Calculated properties

Calculations on Sc2TaPd9(112) (P4/mmm, No. 123) with r2SCAN yield a surface energy per unit area of 1.94 J/m2. Calculations on Li2Ba2Mg2Al2GeSiN8 (C2, No. 5) with DD-r²SCANH with spin-orbit coupling yield a theoretical Eg of 4.22 eV. With r2SCAN, we obtain for Rb2Si4O9 (P63/m, No. 176) a self-trapping energy EST of a hole of 0.66 eV and a depth of the hole polaron level of 2.17 eV. Calculations on Ga3O3N(11-20) (R-3m, No. 166) with r2SCAN yield a surface energy per unit area of 1.77 J/m2. Calculations on Tl3PO4 (P63, No. 173) with r²SCAN+rVV10 yield an elastic shear modulus of 14 GPa and a Young's modulus of elasticity of 34 GPa. With r²SCAN+rVV10, we obtain for MgIn2SiP4 (Pc, No. 7) a theoretical Eg of 1.63 eV. With HSE06, we obtain for tetragonal Tb2Ge2O7 (remark: 4f levels left out) a theoretical minimum direct band gap of 5.78 eV and a theoretical E_gap with SO coupling of 5.76 eV. Calculations on CdI2-type MnO2 with r²SCAN+U yield a volume of 11.1 Å³ per atom. In experiments on MnO2 (P42/mnm), the volume is 9.24 Å³/atom (diffraction). Calculations on TlZn7Be6PS13 (R3, No. 146) with r²SCANh yield a theoretical E_gap with SO coupling of 2.48 eV, a volumetric mass density of 3.88 g/cm³ and an energy above the convex hull of competing phases of 120 meV atom⁻¹. Calculations on LaHfSbO6 (P312, No. 149) with r2SCAN yield a volumetric mass density of 6.84 g/cm³, an energy above the convex hull of competing phases of 37 meV atom⁻¹ and an energy of cohesion of 6.27 eV atom⁻¹. With r2SCAN, we obtain for ZnNi2In2Rh2SnO12 (R3, No. 146) a total magnetic moment per atom of 0.10 Bohr magnetons per atom. Calculations on CsAlGeO4 (Pna21, No. 33) with r2SCAN yield a formation enthalpy of -2.48 eV atom⁻¹.